DFT results

Compound & Symmetry & System & Functional & Remark & Result & experiment \\
\hline
HfCoNi$_{2}$Si$_{4}$ & Pm & - & SevenNet-l3i5 (machine-learned potential) & - & formation energy per atom -0.50 eV per atom & - \\
β-Li$_{3}$N & - & (10-10) plane strained biaxially by +2.25%, remaining dimensions unchanged & DFT-LDA & - & mean nearest-neighbour (NN) spacing 2.033 Å; distance from lithium to the closest atom in its first coordination shell 2.003 Å; maximum distance from Li to its first-shell neighbors 2.317 Å & - \\
YScTa$_{2}$O$_{8}$ & P2 & uniaxial [100] strain of -1.5% & DFT-LDA & - & directional harmonic mean hole mass ⟨1/m$_{h}$*⟩⁻¹ 2.173 m0; E$_{strain}$ 1.034 meV atom⁻¹; uniaxial stress (tension positive) -2.080 GPa & - \\
trigonal K$_{2}$GeF$_{6}$ & - & uniaxial [0001] strain of +1.5% & r2SCAN meta-GGA & - & electron effective mass m* 0.68 m0 & - \\
zinc blende InN & - & uniaxial [110] strain of +1.5% & DFT (PBEsol) & - & volumetric mass density 6.857 g/cc; mean nearest-neighbour (NN) spacing 2.162 Å; distance from indium to the closest atom in its first coordination shell 2.162 Å; maximum distance from In to its first-shell neighbors 2.166 Å; average Poisson strain -0.492 % & unstrained InN (cubic, F-43m): density 6.97 g/cm³ (X-ray) \\
Tb$_{3}$Ni$_{3}$Bi$_{4}$ & I-43d & - & DFT (PBE) & - & formation energy per atom -0.56 eV per atom & - \\
LiSc$_{2}$Ga$_{2}$ & P4/mbm & (100) plane strained biaxially by +2.4%, remaining dimensions unchanged & r2SCAN meta-GGA & doubtful: the k-mesh, or the interpolation on it, may be too coarse & N(E) within ~0.2 eV of E$_{F}$ 0.712 states/eV per atom & - \\
LaFeO$_{3}$ & Pm-3m & - & r2SCAN meta-GGA & - & magnetic moment per atom 0.73 μB per atom & LaFeO3 (orthorhombic perovskite, Pnma): saturation moment per atom 0.0088 μB (single crystal, in a saturating field, weak ferromagnetic moment of canted antiferromagnet) \\
Ca2PbSnO6 & I4/m & - & DFT (PBEsol) & - & cell volume per atom 13.3 Å^3/atom & - \\
MgCu$_{3}$O$_{4}$ & P3m1 & - & PET-OMat-S (machine-learned potential) & - & bulk modulus B 131 GPa & - \\
AgNbO3 & Fd-3m & - & r2SCAN meta-GGA & - & volumetric mass density 5.849 g/cc; mean nearest-neighbour (NN) spacing 2.107 Å; lattice constant a 10.42 Å; average distance from the Nb site to its 6 nearest neighbors 1.974 Å & AgNbO3 (phase not stated): density 6.8 g/cm³ (theoretical (X-ray) density) \\
β-cristobalite SiO2 & I-42d & +1% biaxial strain in the (001) plane & Vashishta (force field) & - & cell volume per atom 14.7 Å^3/atom & unstrained SiO2 (P3221): volume 12.54 Å³/atom (diffraction) \\
Mn$_{3}$Ni$_{6}$InGa$_{2}$ & P-3m1 & -2.4% isotropic strain within the (0001) plane & DFT (PBE) & - & lattice strain Δd/d$_{0}$ of the (0001) planes 2.223 % & - \\
zircon-type ScPO$_{4}$ & - & +1% isotropic strain within the (001) plane & LAK & - & theoretical E$_{gap}$ 5.19 eV & unstrained ScPO4 (I41/amd): optical gap 7.5 eV (powder, exciton peak in VUV luminescence excitation spectrum) \\
CsRbH$_{2}$ & R-3m & - & r2SCAN+D3(BJ) & - & formation energy per atom -0.29 eV per atom & - \\
InAl$_{4}$P$_{5}$ & R3m & -3% [0001] uniaxial strain, lateral dimensions fixed & DFT (PBE) & - & lowest zone-center optical phonon frequency (negative if imaginary) 51.38 cm^-1 & - \\